Formula & Functional & ΔE$_f$ [eV/atom] & experiment \\
\hline
CsCl-type RhAl & revPBE+D3 & -1.15 & formation enthalpy = -212.7 kJ/mol, or -1.102 eV/atom (powder, direct synthesis calorimetry) \\